Computed values

DFT (PBEsol) run on CdNa2SiO4 (space group C222_1, #20), Ge incorporated on the Si sublattice, 1 in 4 finished: substitutional energy = 3.39 eV
PBE0@PBE run on ferroelectric orthorhombic ZrO2(100) surface, 10.5 Å film finished: CBM depth below vacuum = 2.72 eV [observed: ZrO2 (phase not stated): electron affinity = 2.5 eV]
DFT-LDA run on PbSeO3(001) surface (space group P2_1/m, #11), 6.4 Å film finished: CBM depth below vacuum = 2.59 eV
DFT (PBEsol) run on Zr3HfO8 (space group P1, #1) finished: incompressibility = 212 GPa
DFT (PBEsol) run on Ge3C(100) surface (space group P-4m2, #115), 9.1 Å film finished: mean density of states in a window of roughly ±0.2 eV centred on E_F = 0.224 states/eV per atom
DFT-LDA run on MnP, (100)-oriented film, about 8 Å thick, with B for the outermost P finished: electron work function = 5.44 eV
SevenNet-l3i5 (machine-learned potential) run on Au2P3 (space group C2/m, #12) finished: E_f = -0.13 eV atom⁻¹ [observed: formation enthalpy = -97.5 kJ/mol (298 K, relative to white phosphorus)]
DFT-LDA run on Ge2SiN4 (space group R3m, #160), neutral Si vacancy (4-fold site), 28-atom cell finished: M_tot per cell = 0.064 μ_B, highest spin moment of any atom = 0.102 μ_B
rev-vdW-DF2 run on ZrSSe (space group P3m1, #156), 2D sheet, 1 layer finished: energy of cleavage = 0.32 J/m²
PBE+D3(BJ) run on Bi3AsSe6 (space group Cm), sheet, 1 layer finished: computed electronic band gap = 0.70 eV
RPBE run on GeLu2TiO6 (space group R3, #146) (remark: doubtful) finished: conduction-band effective mass = 2.03 m0
SevenNet-l3i5 (machine-learned potential) run on Ni3Ru(100) surface (space group Pmmn, #59), 8.2 Å film finished: surface energy = 2.22 J/m²
PBE+D3 run on BiSbTe3 (space group R3m), sheet, 2 layers (remark: doubtful) finished: ionisation energy = 4.77 eV
r2SCAN meta-GGA run on L12 Pt3Sc(111) surface, 4.6 Å film finished: mean density of states in a window of roughly ±0.2 eV centred on E_F = 1.114 states/eV per atom
DFT (PBEsol) run on 2H-Ge(10-10) surface, 10.4 Å film, hydrogen-capped finished: centre-to-centre vertical distance between the film's highest and lowest atoms other than hydrogen = 7.974 angstrom, smallest separation between two non-hydrogen atoms = 2.439 angstrom
DFT (PBEsol) run on Sn2Si5C (space group P-42m, #111) finished: incompressibility = 85 GPa
r2SCAN meta-GGA run on In2GaPAs2 (space group Cm) finished: volume per atom = 25.5 Å³ per atom
DFT (PBEsol) run on rocksalt MgS(001) surface, 7.8 Å film finished: ionisation energy = 5.58 eV
DFT (PBEsol) run on CoFe2 (space group Fmmm, #69) finished: net magnetic moment μ = 2.22 μB per atom
DFT-LDA run on NiCoGeSi(001) surface (space group P2_1/m, #11), 5.8 Å film finished: mean density of states in a window of roughly ±0.2 eV centred on E_F = 0.576 states/eV per atom
DFT (PBE) run on Ga3P2As (space group P3m1), (11-20) surface, 7.7 Å film (remark: doubtful: it includes the strain energy of another functional's geometry) finished: surface energy = 0.63 J/m²
DFT (PBE) run on HfO2(100) surface (space group Pca2_1, #29), 7.8 Å film finished: computed electronic band gap = 4.10 eV [observed: bulk HfO2 (P21/c): band gap = 5.9 eV]
DFT (PBEsol) run on Zr2Hf3N5(010) surface (space group Immm, #71), 4.5 Å film finished: surface energy = 1.70 J/m²
DFT (PBEsol) run on CrSiTe3, neutral Si-on-Cr antisite in a sheet, 30-atom cell finished: M_tot per cell = 14 μ_B, highest spin moment of any atom = 2.798 μ_B